Computed values

We ran PBE0@PBE on monoclinic Cd3ZnSSe3 (Pm) (+2.4% (001) biaxial strain) and found that its theoretical band gap is 2.02 eV.
We ran MS2 on rock-salt YN (Fm-3m) and found that its volume is 14.5 Å³/atom. In experiments on it, the volume is 14.50 Å³/atom (diffraction).
We ran DFT (LDA) on CdZnPBr (R3m) and found that its volume is 20.1 Å³/atom.
When a 2D slab of In2GaAlSe6 (+6% equibiaxial in-plane strain) is calculated with DFT-HSE06, the electron affinity is 4.41 eV.
When Mg2Zn3Se5 (R3m) is calculated with PBE+D3(BJ) (remark: doubtful: it includes the strain energy of another functional's geometry), the formation energy is -0.87 eV/atom.
We ran PET-MAD-S 1.6 (machine-learned potential) on Cd5S4Te (I-4m2) and found that its formation energy is -0.76 eV/atom.
We ran DFT-PBEsol on Pb2FeNbO6 (P4/mmm) (+1.6% biaxial strain in the (001) plane, other dimensions held) and found that its density of states within about 0.2 eV of the Fermi level is 0.333 states/eV per atom, its spin polarisation near the Fermi level is -44.44 % and its largest spin moment on one atom is 3.204 μB. When unstrained PbFe0.5Nb0.5O3 (alloy, rhombohedral perovskite, R3) is measured, the ordered moment is 0.8 μB (polycrystal, for Fe, 77 K, neutron diffraction).
When tetragonal Na3VO4 (I-42m) (+1.6% (001) biaxial strain) is calculated with DFT-PBEsol, the lattice constant a is 5.079 Å, the lattice constant c is 9.300 Å, the density is 2.546 g/cm³, the mean distance to the nearest neighbour is 1.944 Å, the shortest distance from V to its first shell of neighbours is 1.723 Å and the longest distance from V to its first shell of neighbours is 1.723 Å. In the lab, unstrained Na3VO4 (cubic) shows a density of 2.722 g/cm³.
We ran DFT-PBEsol on trigonal HfPbCSn (P3m1) and found that its formation energy is 0.67 eV/atom.
We ran r2SCAN+D3(BJ) on trigonal InGaAlAs3 (P3m1) ([0001], [11-20] shear strain component = +5.4%) and found that its theoretical smallest direct gap is 0.562 eV.
We ran optB88-vdW on orthorhombic WAg (Cmmm) (remark: doubtful) and found that its density of states within about 0.2 eV of the Fermi level is 0.657 states/eV per atom and its mean Fermi velocity is 5.717 10⁵ m/s.
When hexagonal BaAuBi (P6_3/mmc) (at 1 gigapascals) is calculated with DFT-r2SCAN, the lattice constant a is 4.905 Å, the lattice constant c is 9.285 Å, the density is 9.325 g/cm³, the mean distance to the nearest neighbour is 3.109 Å and the mean distance from the Au site to its 3 nearest neighbours is 2.832 Å. Experimentally, BaAuBi (P63/mmc) at ambient pressure has a = 4.886, c = 9.241 Å (diffraction).
We ran HSE06@PBE on a 2D slab of MoO3 (+2% equibiaxial in-plane strain) and found that its theoretical band gap is 3.79 eV.
When rutile TiO2 (-1% (001) biaxial strain) is calculated with HSEsol, the theoretical smallest direct gap is 3.290 eV. In the lab, unstrained TiO2 (rutile, P42/mnm) shows a smallest direct gap of 3.2 eV.
We ran DFT (LDA) on a 2D slab of As6SSe4Te4 (remark: doubtful: it includes the strain energy of another functional's geometry) and found that its formation energy is -0.02 eV/atom.
When tetragonal Hf2ZrO6 (I4/mmm) (at 12 gigapascals) is calculated with HSE06@PBE, the theoretical band gap is 5.62 eV.